Calculated properties

A neutral germanium-site vacancy in PbGe (F4̄3m) (32-atom cell) was studied in AM05, where its electronic density of states near the Fermi level (within about 0.4 eV) equals 0.369 states/eV per atom. Within PW91, Cs3RbH4 (Pm-3m) is found to have a CBM effective mass of 0.49 m0. A (010) slab of AuLa (Cmcm) (22.7 Å film) was studied in PET-OMat-S (machine-learned potential), where its surface formation energy equals 0.6 J m⁻². A (112̄0) slab of NbP (P6̄m2) (10.0 Å film) was studied in PBE, where its electron work function equals 4.0 eV. An atomically thin sheet of WSSe (P3̄m1) (1 layer) was studied in PBE+D3(BJ) (remark: doubtful), where its ionisation energy equals 5.8 eV. A (010) slab of ordered Ga₀.₂Al₀.₈Sb (Imm2) (10.9 Å film) was studied in PBE0@PBE, where its calculated direct band gap equals 2.423 eV. Experimentally, Ga0.2Al0.8Sb (alloy, F-43m) has a band gap of 1.49 eV (300 K, cast ingot, p-type 8.6e17 to 2.8e18 cm-3, optical). Within LDA+SOC, a sheet of 3R-WS2 (R3m) (2 layers) is found to have a calculated bandgap energy of 1.2 eV. When WS2 (R3m) is measured, the optical gap is 2.02 eV (film, 1 layer, photoluminescence band centre). Within LDA+U, Pd substituting for Rh in delafossite CuRhO2 (R-3m) (1 in 7) (remark: doubtful: the moment doesn't fit the electron count, so bands are partly filled on this k-mesh) is found to have a calculated largest energy gap near the Fermi level of 0.250 eV and a calculated energy gap between occupied and unoccupied states of 0.000 eV. In experiments on CuRhO2 (R-3m), the optical gap is 1.9 eV (roughly, at an unstated temperature, by diffuse reflectance, on a powder).